LiAgSr2As2 in P-4m2
functional: SevenNet-l3i5+D3(BJ) (machine-learned potential)
average volume per atom: 23.5 Å³/atom

wurtzite AsGa in P6$_{3}$mc, hexagonal, (11$\bar{2}$0)-plane biaxial strain: -3%
functional: GFN1-xTB (tight binding)
average volume per atom: 23.2 Å³/atom
lab value: unstrained AsGa (F-43m): volume = 22.59 Å³/atom (diffraction)

CdMgSSe in Cc, monoclinic
functional: r²SCAN
average volume per atom: 25.7 Å³/atom

Hg$_{2}$MgSe$_{2}$Te in Immm, orthorhombic
functional: HSE06
average volume per atom: 24.3 Å³/atom

Au$_{2}$Ga$_{2}$Se$_{3}$Te in C2, monoclinic
functional: GGA-PBEsol
average volume per atom: 25.1 Å³/atom

Ag$_{2}$Ba$_{2}$S$_{2}$Se in C2/m, monoclinic, (001)-plane biaxial strain: +1.5%
functional: N12
average volume per atom: 28.8 Å³/atom

Ag$_{5}$MgSr in I$\bar{4}$m2, tetragonal, -1.5% [001] uniaxial strain
functional: HSE06
average volume per atom: 21.2 Å³/atom

Cu$_{2}$GeMgTe$_{4}$ in I$\bar{4}$2m, tetragonal, under an applied pressure of 8 GPa
functional: PET-OMat-S (machine-learned potential)
average volume per atom: 25.6 Å³/atom

Al$_{3}$AsGaP$_{3}$ in P3m1, trigonal
functional: SCAN+rVV10
average volume per atom: 20.9 Å³/atom

In$_{2}$Ir in I4/mcm, tetragonal
functional: N12
average volume per atom: 19.6 Å³/atom

double perovskite Cl$_{6}$Cs$_{2}$NaY
functional: WC
average volume per atom: 30.4 Å³/atom
lab value: volume = 30.97 Å³/atom (diffraction)

MoPt in P4/mmm
functional: optB88-vdW
average volume per atom: 15.5 Å³/atom

O$_{6}$SrTa$_{2}$ in P4/mmm, tetragonal
functional: MS0
average volume per atom: 13.7 Å³/atom
lab value: O6SrTa2 (Pnma): volume = 13.12 Å³/atom (diffraction)

GeMoSi in P3$_{2}$12, trigonal, under an applied pressure of 9 GPa
functional: r²SCAN
average volume per atom: 13.6 Å³/atom

CNNb$_{2}$Ta$_{2}$ in P$\bar{3}$m1, trigonal
functional: HSE06
average volume per atom: 13.6 Å³/atom

Au$_{2}$Ca$_{2}$CoNiP$_{4}$ in C222, orthorhombic
functional: HISS
remark: doubtful: the cell isn't fully relaxed
average volume per atom: 16.7 Å³/atom

Ni$_{2}$Ti in Cmcm, orthorhombic
functional: r2SCAN+rVV10
average volume per atom: 12.0 Å³/atom

CdHg4SeS2Te2 in Cm
functional: SevenNet-l3i5 (machine-learned potential)
average volume per atom: 31.3 Å³/atom

Au$_{3}$Ca$_{4}$CuGa$_{2}$ in Cm, monoclinic
functional: PET-OMat-S (machine-learned potential)
average volume per atom: 23.1 Å³/atom

AsCu$_{3}$S$_{4}$ in P$\bar{4}$3m, cubic, (111)-plane biaxial strain: +1%
functional: PET-MAD-S 1.6 (machine-learned potential)
average volume per atom: 18.4 Å³/atom
lab value: unstrained AsCu3S4 (Pmn21): volume = 18.27 Å³/atom (diffraction)

PbSn$_{2}$Ta$_{9}$ in C2/m, monoclinic, (100)-plane biaxial strain: -3.6%
functional: HSE03+SOC
average volume per atom: 18.5 Å³/atom

IrPd3 in I4/mmm
functional: SOGGA
average volume per atom: 14.2 Å³/atom

Al$_{3}$GeRu$_{4}$ in Im$\bar{3}$m, cubic
functional: r²SCAN
average volume per atom: 13.3 Å³/atom

Ni6Cu2C in Fm-3m
functional: LDA
average volume per atom: 9.9 Å³/atom